DFT results

With r²SCAN, we obtain for the (210) surface of Nb3Al2 (P4/mbm) a surface energy per unit area of 2.47 J/m^2.
Calculations on Cr3MnGa2 (P4/mmm) with r²SCAN yield a weighted surface energy of the Wulff shape of 1.52 J/m^2, a flatness of the minimum-surface-energy crystal shape of 1.08, an elongation of the Wulff shape of 1, a sphericity Ψ of the equilibrium particle shape of 0.94 and a formation energy of a 5 nm nanoparticle of 0.109 eV atom⁻¹.
Calculations on Sc5In2Pb2 (Cmce) with r²SCAN yield a K_0 of 68 GPa.
With r²SCAN, we obtain for Ti8Ga4CN3 (P-3m1) a K_0 of 166 GPa.
Calculations on CaCdO2 (Pnma) with r²SCAN yield an atomic volume of 13.4 Å³ per atom.
With r²SCAN+rVV10 with independent particles and HSE06's gap, where absorption reaches 1 per μm, we obtain for HgZn2Te3 (Cc) (gap: HSE06, wavelength: 589, thickness: 500) a photon energy at α = 1 × 10⁴ cm⁻¹ of 1.49 eV.
Calculations on the neutral Sr vacancy in Sr2Au3In2 (Cmcm) (Sr-rich) with r²SCAN yield a formation energy E_f of 2.40 eV.
Calculations on AgZnB4C16N16 (C2/m) with r²SCAN+rVV10 yield a shear modulus G of 7 GPa and a Young's modulus E of 20 GPa.
With r²SCAN+rVV10, we obtain for Rb4OI (P4/nmm) a magnetic moment of 0.00 μB per atom.
Calculations on Sc3GeN2 (P63/mmc) with r²SCAN yield a heat of formation of -1.71 eV atom⁻¹.
Calculations on 2H delafossite silver aluminate with DD-r²SCANH with spin-orbit coupling yield an energy by which the lowest direct gap exceeds the band gap with the DD-r2SCANH functional of 1.24 eV.
With the study of a defect in DD-RSH-CAM (with r²SCAN's lattice and size correction), we obtain for an O interstitial in ordered In0.5Ga1.5O3 (P-1) a DD-RSH-CAM donor ionization energy of 2.36 eV, a defect acceptor ionization energy E_A − E_V from DD-RSH-CAM of 3.84 eV and a DD-RSH-CAM depth of the defect's deepest level from the nearer band edge of 2.36 eV.
With HSE06+D3, we obtain for PbPd8Se15O40 (P1) (no spin) a mass density of 5.30 g/cc.
With r²SCAN, we obtain for Sn3Te4 (R-3m) an atomic volume of 32.8 Å³ per atom.
With r²SCAN+rVV10, we obtain for Cu2BeSiS4 (I-42m) a K_0 of 97 GPa.
Calculations on indium antimonate (P2/c) with HSE06 yield a calculated smallest valence-to-conduction band separation at the same k-point of 3.02 eV.
Experimentally, Hf0.5Ti0.5O2 (columbite-type (alpha-PbO2), disordered cations, Pbcn) has a bulk modulus of 147 GPa (ceramic, 300 K, high-pressure x-ray diffraction). With r²SCAN, we obtain for ordered Hf0.5Ti0.5O2 (P2/c) (no spin) a K_0 of 167 GPa.
Calculations on Bi6WO12 (R-3) with r²SCAN yield a K_0 of 67 GPa.
With derived from HSE06, and from the study of self-trapping (r²SCAN, with the carrier's self-interaction removed), we obtain for Ra2As2O7 (P-1) a calculated bandgap minus the depth of the self-trapped hole (STH) level of 3.02 eV.
Calculations on Li2Mg3 (R-3m) with r²SCAN yield a magnetic moment of 0.00 μB per atom.
With r²SCAN, we obtain for Ca2FeMoO6 (P21/c) a heat of formation of -2.58 eV atom⁻¹.
Calculations on NaLa4Te5 (Immm) with r²SCAN (remark: +2.16 eV on another face) yield a r2SCAN adsorption energy of H relative to that of Cl of 2.40 eV.
With r²SCAN+rVV10, against HSE06's band edges, we obtain for the Co interstitial in Cu2CdGeTe2Se2 (C2) a donor level below the CBM of 0.08 eV and an energy separation between the deepest defect level and the nearest band edge of 0.11 eV.
Calculations on Mg3In2S6 (C2/m) with r²SCAN yield a shear modulus G of 42 GPa and a Young's modulus E of 103 GPa.
With r²SCAN, we obtain for the Ti6Ga2O (02-21) surface (P-3m1) a work function of 4.08 eV.
With r²SCAN, we obtain for Mn7Fe3 (P21) a calculated E_g of 0.00 eV.
Calculations on the TiCoSi (101) surface (Pnma) with r²SCAN (remark: on (101), next to Co and Ti) yield a r2SCAN dissociative adsorption energy of NH3 (adjacent fragments) of -2.64 eV.
With QSGW with the vertex, we obtain for Sr3(AsO4)2 (R-3m) a bandgap E_g (QSGW + vertex) of 8.15 eV and a lowest direct QP bandgap (QSGW incl. vertex correction) of 8.18 eV.
With r²SCAN, we obtain for the Er2Cr2C3 (11-2) surface (C2/m) a surface energy per unit area of 1.91 J/m^2.
Calculations on Zn8OsTa7O28 (P1) with HSE06 yield a calculated E_g of 2.53 eV.
Calculations on the Ti2NbSi (041) surface (Cmcm) with r²SCAN yield a surface energy per unit area of 2.41 J/m^2.
Calculations on the YThPd2 (001) surface (Amm2) (sites: 1) with RPA, on RPBE's structures yield a H adsorption energy (RPA) of -0.54 eV.